Computed values

Q: What does LDA give for the neutral Cuᵢ defect in Cd₃Hg₂S₄Se (Cm) (30-atom cell, from the pure elements) (remark: doubtful: it includes the strain energy of another functional's geometry)?
A: The formation energy is 0.76 eV.

Q: What does r2SCAN give for V substituting for Re in cubic ReO3 (Pm-3m) (1 in 8)?
A: The a is 3.735 Å, the mean distance between the dopant and its 6 nearest neighbours is 1.884 Å and the volume change per atom is -0.868 %.

Q: What does LDA give for the AsCdHgI(112̄0) surface (R3m) (4.4 Å film)?
A: The EA is 3.50 eV.

Q: What does SevenNet-0 (machine-learned potential) give for the (11-20) surface of MgCdZnO3 (P3m1) (7.9 Å film)?
A: The specific surface energy is 1.25 J/m2.

Q: What does rVV10 give for a two-dimensional structure of boron phosphide (P6₃/mmc) (2 layers)?
A: The directionally averaged hole effective mass (harmonic mean) is 0.141 mₑ.

Q: What does r2SCAN+D3(BJ) give for a two-dimensional structure of AsCd₂I (P3m1) (1 layer) (remark: doubtful)?
A: The EA is 3.70 eV.

Q: What does PBEsol give for the epsilon-Au₃In(100) surface (9.4 Å film)?
A: The mean density of states in a window of roughly ±0.2 eV centred on EF is 0.405 states/eV per atom.

Q: What does MS2 give for Bi₂BrISe₂ (Pmn2₁) (remark: doubtful: it relaxed to a cell whose proportions differ from the given one's by over 8%)?
A: The ΔEf is -0.52 eV atom⁻¹.

Q: What does r2SCAN+rVV10 give for pyrochlore Lu₂O₇Zr₂ (Fd3̄m)?
A: The frequency of the highest optical mode at Γ in the computed cell is 793.5 cm^-1.

Q: What does PBEsol give for the NiAs-type chromium antimonide(112̄0) surface (5.9 Å film)?
A: The mean density of states in a window of roughly ±0.2 eV centred on EF is 0.602 states/eV per atom, the spin polarization near EF is 41.38 % and the highest spin moment of any atom is 3.281 μ_B.

Task: estimate the PBEsol result for the neutral Vac_{Mg} defect in Au₃Mg₂ (P3̄m1) (30-atom cell, Mg-rich).
Answer: formation energy 1.95 eV

Task: estimate the LDA result for the neutral Nᵢ defect in Ga₂NP (P3m1) (36-atom cell, from the pure elements) (remark: doubtful: it includes the strain energy of another functional's geometry).
Answer: formation energy 1.79 eV

Q: What does PBEsol give for the (10-10) surface of Fe2Ni (P-3m1) (14.0 Å film) (remark: doubtful: it includes the strain energy of another functional's geometry)?
A: The specific surface energy is 2.50 J/m2.

Q: What does PBE give for the ordered Ga₀.₅Al₀.₅P(100) surface (Pmn2₁) (3.8 Å film)?
A: The EA is 3.62 eV.

Q: What does SevenNet-0 (machine-learned potential) give for a neutral S vacancy in CuRh2S4 (I41/amd) (28-atom cell, from the pure elements)?
A: The formation energy is 0.77 eV.

Q: What does PBE give for the B27 titanium monosilicide(100) surface (13.1 Å film)?
A: The electron work function is 2.95 eV.

Q: What does LDA give for hexagonal close-packed nickel (remark: doubtful)?
A: The ⟨vF⟩ is 1.982 10⁵ m/s.

Task: estimate the HSE06@PBE result for a sheet of YSbI6 (R3) (1 layer).
Answer: ionisation energy 6.66 eV

Q: What does PBEsol give for BaEuO₆Ti₂ (P4/mmm)?
A: The a is 5.568 Å and the c-axis length is 3.918 Å.

Task: estimate the r2SCAN result for a two-dimensional structure of indium monoselenide.
Answer: ionisation energy 5.70 eV

Task: estimate the LDA result for B2 nickel monoaluminide.
Answer: mean atomic volume 11.4 Å³ per atom
When NiAl (Pm-3m) is measured, the volume is 11.96 Å³/atom (diffraction).

Task: estimate the PBE+D3(BJ) result for the Cl_{Se} defect (site 5 of 7) in ordered SnS₀.₂₅Se₁.₇₅ (P3m1) (1 in 21).
Answer: calculated widest band gap in the vicinity of the Fermi level 0.329 eV and calculated E_gap (HOMO-LUMO) 0.000 eV

Task: estimate the SevenNet-l3i5 (machine-learned potential) result for a neutral Mg-on-Zn antisite (site 2 of 2) in MgCd3Zn4O8 (P3m1) (32-atom cell, from the pure elements).
Answer: formation energy -2.37 eV

Q: What does r2SCAN+D3(BJ) give for a two-dimensional structure of indium monotelluride (P6₃/mmc) (1 layer)?
A: The cleavage energy Ecl is 0.23 J/m2.